Calculated properties

[rev-vdW-DF2] GeAs2Te4 (space group R-3m), R-3m order with 40% unlike pairs: cell volume per atom = 27.8 Å³/atom
[PBEsol] Mg3Sn3Se2Te4 (space group C2/m), +1% uniaxial strain along [001]: cell volume per atom = 27.2 Å³/atom
[optPBE-vdW] YGe₂ (space group I4/mmm): cell volume per atom = 21.6 Å³/atom
[MACE-MPA-0 (machine-learned potential)] Pb₅SrTe₆ (space group C2/m), +3% isotropic strain within the (001) plane: cell volume per atom = 37.0 Å³/atom
[SevenNet-0 (machine-learned potential)] Pb7Si (space group P-4m2) (remark: doubtful: it relaxed to a cell whose proportions differ from the given one's by over 8%): cell volume per atom = 40.4 Å³/atom
[r2SCAN] orthorhombic NiGe (space group Pnma), -1% isotropic strain within the (001) plane: cell volume per atom = 13.1 Å³/atom; vs expt.: unstrained NiGe (Pnma): volume 13.40 Å³/atom (diffraction)
[PBE+U] SmEuLi₂Si₃ (space group Cmcm): cell volume per atom = 20.2 Å³/atom
[SOGGA11] SnGe₄Se₅ (space group Immm), uniaxially strained by +1% along [001]: cell volume per atom = 21.8 Å³/atom
[PBEsol] Ag3InAl2Se6 (space group I-4): cell volume per atom = 25.1 Å³/atom
[optB88-vdW] C₅H₇N₃O₃ (space group P2₁/c), at a pressure of 2 GPa: cell volume per atom = 8.2 Å³/atom; vs expt.: C5H7N3O3 (P21/c) at ambient pressure: volume 9.51 Å³/atom (120 K, diffraction)
[PBEsol] AlAgSe₂ (space group Cm) (remark: doubtful: it relaxed to a cell whose proportions differ from the given one's by over 8%): cell volume per atom = 24.7 Å³/atom; vs expt.: AlAgSe2 (I-42d): volume 23.83 Å³/atom (diffraction)
[PET-OMat-S (machine-learned potential)] wolframite-type MoNiO₄: cell volume per atom = 10.9 Å³/atom
[r2SCAN] Ga₅P₄Sb (space group R3m): cell volume per atom = 21.8 Å³/atom
[r2SCAN+D3(BJ)] C₁₂H₁₆CdN₂O₈ (space group C2/m), at a pressure of 4.5 GPa: cell volume per atom = 8.1 Å³/atom; vs expt.: C12H16CdN2O8 (C2/m) at ambient pressure: volume 9.86 Å³/atom (293 K, diffraction)
[r2SCAN] HfSe (space group Cmcm): cell volume per atom = 19.1 Å³/atom
[HSE06] Y6In3O2 (space group I4/mmm), +0.8% biaxial strain in the (001) plane: cell volume per atom = 24.8 Å³/atom
[rev-vdW-DF2] In₃B₅N₅As₃ (space group P3m1): cell volume per atom = 13.0 Å³/atom
[PBEsol] In3As2Sb (space group P31m): cell volume per atom = 30.3 Å³/atom
[PET-OMat-S (machine-learned potential)] Cu₃Co₃Fe₂ (space group P4̄m2), uniaxially strained by +2% along [110]: cell volume per atom = 11.5 Å³/atom
[PBEsol] Zn₃AuPdNi (space group I4/mmm), -0.75% isotropic strain within the (110) plane: cell volume per atom = 13.4 Å³/atom
[r2SCAN] ZrBaO₃ (space group I4/mcm): cell volume per atom = 14.9 Å³/atom; vs expt.: ZrBaO3 (Pm-3m): volume 14.73 Å³/atom (diffraction)
[LDA] Ir₆MnTa (space group P4/mmm), magnetic configuration: parallel: cell volume per atom = 13.9 Å³/atom
[LDA] K2NiF4-type ZrBa₂O₄: cell volume per atom = 16.3 Å³/atom; vs expt.: volume 17.16 Å³/atom (diffraction)
[PET-OMAD-S+D3(BJ) (machine-learned potential)] Pt₂Zr₃S₇Se₃ (space group P3m1): cell volume per atom = 19.4 Å³/atom